Computed values

## Ta4Si3GeS4 (I-42m)
rVV10 results
elastic stiffness coefficient c33: 112.8 GPa
elastic stiffness coefficient c44: 80.60 GPa
ν_H: 0.281
speed of sound (longitudinal, polycrystalline): 4.878 km s⁻¹
transverse acoustic velocity v_T in polycrystalline form: 2.694 km s⁻¹
θ_D^el: 352.8 K

## ordered AgI0.75Cl0.25 (Pm-3m, no. 221)
vdW-DF3-opt2 results
remark: doubtful: the cell and its end members may not have kept one structure
ΔE_mix vs. Fm-3m AgCl and Fm-3m AgI: 17.48 meV per atom

## aluminum sulfide (C2/m, no. 12)
r2SCAN results
mean atomic volume: 18 Å3/atom

## Li2CdSnTe3Se (Cm, no. 8)
PET-MAD-S 1.6 (machine-learned potential) results
lowest zone-center optical phonon frequency (negative if imaginary): 46.03 1/cm

## AlSbO4 (P2/c)
r2SCAN results
average distance from Al to its 6 nearest neighbors: 1.910 angstrom

## barium zirconate (R-3c, no. 167)
DD-r2SCANH results
calculated band gap: 5.5 eV
lab value: BaZrO3 (cubic perovskite, Pm-3m): band gap 4.74 eV (UV-visible transmittance)

## InGa3Se4Te2 (Cm, no. 8)
PBEsol results
lowest zone-center optical phonon frequency (negative if imaginary): 34.53 1/cm

## Y2CuGa (Fm-3m, no. 225)
HSE06 results
remark: without LO-TO splitting
ω_max(Γ): 162 1/cm

## Sr4PBiO (I4mm)
PBEsol results
bulk modulus: 44 GPa

## CuAg2C3N3S3 (Cm, no. 8)
LDA results
mean atomic volume: 19 Å3/atom

## TiGe (P63/mmc, no. 194)
PBEsol results
electrical resistivity at 300 K: 19 μΩ-cm
lab value: TiGe (Pnma): resistivity 152.2 μΩ cm (298 K)

## Li5CuO4 (C2/m, no. 12), -1.5% biaxial (100) strain at constant perpendicular cell length
r2SCAN results
strain energy per atom: 2.871 meV per atom
mean in-plane stress σ_∥ (positive = tensile): -3.388 GPa

## KTlS3 (Cmc21, no. 36)
r2SCAN results
mean atomic volume: 27 Å3/atom

## Ca8SnGeP2 (I4/mmm, no. 139)
r2SCAN results
lowest zone-center optical phonon frequency (negative if imaginary): 77.97 1/cm

## Mg2Hg2ZnS5 (R3m, no. 160)
PET-OMat-S (machine-learned potential) results
bulk modulus: 55 GPa

## Pb2Ti3O8 (C2/m), +1.5% biaxial strain in the (010) plane
PBEsol results
mean atomic volume: 14 Å3/atom

## TaAu (Pmmn, no. 59)
LDA results
heat of formation: -0.1 eV atom⁻¹

## HfNb3 (P4/mmm, no. 123)
optB88-vdW results
electronic DOS in a window of about ±0.2 eV centered on the Fermi energy: 1.710 states/eV per atom
average Fermi velocity: 4.212 10⁵ m/s

## Zr4InB2S (P-6m2, no. 187)
r2SCAN results
ρ_ab (phonon-limited, 300 K): 31.40 μΩ-cm
phonon-limited resistivity along the c axis at 300 K: 543.6 μΩ-cm
electron-phonon coupling constant λ: 0.799
average distance an electron travels between collisions at 300 K: 4.582 nm

## Ta2Nb (I4/mmm, no. 139)
PBEsol results
remark: without LO-TO splitting
ω_max(Γ): 180 1/cm

## Ba2NiGe (R3m, no. 160), lattice parameters set to Ba2PdGe values
PBEsol results
remark: doubtful
electrical resistivity at 300 K: 87 μΩ-cm

## Ta4Nb3 (P6/mmm, no. 191), biaxially strained by -1.2% in the (0001) plane
PBEsol results
mean atomic volume: 18 Å3/atom

## wurtzite indium arsenide, uniaxial strain ε = -1% along [11-20]
HISS results
mean atomic volume: 28 Å3/atom
lab value: unstrained InAs (F-43m): volume 27.79 Å³/atom (diffraction)

## tin triphosphide (Pmm2, no. 25)
LDA results
lowest zone-center optical phonon frequency (negative if imaginary): -235.9 1/cm